At the GGA-PBEsol level, hexagonal Hf3Co2Zn3 [P-62m] (remark: without LO-TO splitting) shows a highest Γ-point phonon frequency of 213 1/cm.
According to RS-DDH, pyrochlore Gd2Sn2O7 has a calculated maximum gap around the Fermi energy of 4.934 eV, a calculated occupied-unoccupied gap of 4.934 eV and a largest local magnetic moment (spin contribution) of 6.927 μ_B. In experiments on it, the band gap is 4.9 eV (experimental value quoted from Pei et al.) and the ordered moment is 6 μB (pyrochlore, for Gd, 0.1 K, powder neutron diffraction).
According to WC, a neutral missing Sb atom (V_Sb) in tetragonal Au5SiSb [P4/mmm] (vs. pure elements, 28 atoms/cell) (remark: doubtful: it includes the strain energy of another functional's geometry) has a formation energy E_f of 1.18 eV.
According to SCAN, the orthorhombic ordered Mg0.5Zn0.5O (010) surface [Pmc2_1] (16.8 Å thick film) has a CBM depth below vacuum of 3.15 eV.
According to r2SCAN+rVV10, a neutral missing Pt atom (V_Pt) in trigonal Rh2Pt [P-3m1] (27-atom host supercell, Pt-rich regime) (remark: doubtful: it includes the strain energy of another functional's geometry) has a formation energy E_f of 1.43 eV.
At the GW (G0W0@r2SCAN) level, Ga2SiSe [I-42d] shows a calculated band-gap energy of 1.86 eV.
According to mBEEF, rhombohedral CsOsF6 [R-3m] has a calculated band-gap energy of 1.93 eV.
At the DFT-LDA level, a (0001) film of Mn3Co (about 8 Å thick, with Ru for the outermost Co) shows a density of states within about 0.2 eV of the Fermi energy of 1.056 states/eV per atom.
According to HSE, the orthorhombic CaRuGa2 (100) surface [Pnma] (11.0 Å thick film) (remark: doubtful: it includes the strain energy of another functional's geometry) has a specific surface energy of 1.33 J/m^2.
At the optPBE-vdW level, Se-site As (As_Se) in orthorhombic Cd3ZnS2Se2 [Cmm2] (1-in-8 replacement) shows a calculated maximum gap around the Fermi energy of 0.609 eV and a calculated occupied-unoccupied gap of 0.000 eV.
At the GGA-PBEsol level, CdNiF4 [Cmmm] shows a Debye temperature from elastic constants of 321.5 K.
According to r²SCAN, rhombohedral La2Y2Zr3O12 [R-3] has a calculated maximum gap around the Fermi energy of 4.667 eV and a calculated occupied-unoccupied gap of 4.667 eV.
At the mTASK level, an ultrathin sheet of Mo2S2SeTe (remark: doubtful) shows an ionization potential (IP) of 4.96 eV.
According to SevenNet-0 (machine-learned potential), P-site Rh (Rh_P) in orthorhombic Ag3PS4 [Pmn2_1] (1-in-4 replacement) has a ΔE_sub of 0.98 eV.
According to PBEsol+DMFT, the monoclinic Mn2Sn3O8 (110) surface [C2/m] (10.5 Å thick film) has a largest screened d-shell local moment in the paramagnetic phase of 4.873 μ_B and a max. d-shell μ_inst of 4.886 μ_B.
At the DFT-LDA level, trigonal Ba3Sn8Bi [P3m1] (remark: doubtful: it includes the strain energy of another functional's geometry) shows a heat of formation of -0.42 eV atom⁻¹.